calcium vanadium oxide (CaVO<sub>3</sub>) (Cmcm)
functional: r2SCAN
E<sub>f</sub>: -2.99 eV per atom

SrLaAgSe3 (C2/m)
functional: PET-OMAD-S (machine-learned potential)
E<sub>f</sub>: -1.48 eV per atom

intermetallic BaIn<sub>2</sub>Ga<sub>2</sub> (I4/mmm), (110) biaxial strain, ε = +3.6%
functional: PBEsol
lowest ω<sub>opt</sub>(Γ) (< 0 if imaginary): 43.32 1/cm

BeZn<sub>2</sub>SSe<sub>2</sub> (Imm2)
functional: PET-MAD-S 1.6 (machine-learned potential)
volume per atom: 19.7 Å³ per atom

intermetallic Nb<sub>2</sub>MoRh (Fm-3m)
functional: PET-OMAD-S (machine-learned potential)
lowest ω<sub>opt</sub>(Γ) (< 0 if imaginary): 151.7 1/cm

aluminum arsenate (Cmmm)
functional: PBEsol
m<sub>e</sub>*: 0.29 m0

Bi<sub>4</sub>S<sub>4</sub>I<sub>3</sub>Cl (Cm)
functional: r2SCAN+D3(BJ)
remark: without LO-TO splitting
highest optical phonon frequency at Γ: 253 1/cm

Ta3ZrC4 (P-6m2)
functional: rSCAN
mean density of states in a window of roughly ±0.2 eV centred on E<sub>F</sub>: 0.390 states/eV per atom

PbB<sub>2</sub>ZrS<sub>3</sub>O<sub>3</sub> (P1)
functional: r2SCAN
orientationally averaged electronic relative permittivity ε<sub>r</sub>,∞: 5.535
n<sub>avg</sub> (long-wavelength limit, mean over directions): 2.353

MoAu2 (C2/c)
functional: AM05
remark: doubtful: it includes the strain energy of another functional's geometry
E<sub>f</sub>: 0.29 eV per atom

Ca₃AuN (Pm-3m), uniaxial ε_[001] = +2.4%, ε⊥ = 0
functional: r2SCAN
lowest ω<sub>opt</sub>(Γ) (< 0 if imaginary): 62.98 1/cm

barium strontium bismuth oxide (Ba<sub>2</sub>Sr<sub>2</sub>Bi<sub>2</sub>O) (I4/mmm)
functional: AM05
hole effective mass (harmonic mean over directions): 0.191 m0
largest normal-mode wavenumber at the simulation cell's Brillouin-zone center: 203.7 1/cm

intermetallic TiMo<sub>7</sub> (P4/mmm), (001) biaxial strain, ε = -1%
functional: HISS
volume per atom: 15.1 Å³ per atom

intermetallic YbHgSn (P6<sub>3</sub>mc), ε<sub>biax</sub> = +2% in the (0001) plane, all other strains zero
functional: r2SCAN
lowest ω<sub>opt</sub>(Γ) (< 0 if imaginary): 46.72 1/cm

IGZO (R3m)
functional: PBEsol
calculated bandgap: 1.17 eV
measured: InGaZnO4 (R-3m): band gap 3.27 eV (powder, optical gap)

LiICl<sub>2</sub> (P6<sub>3</sub>/mmc)
functional: r2SCAN
remark: doubtful
low-frequency dielectric constant: 14.1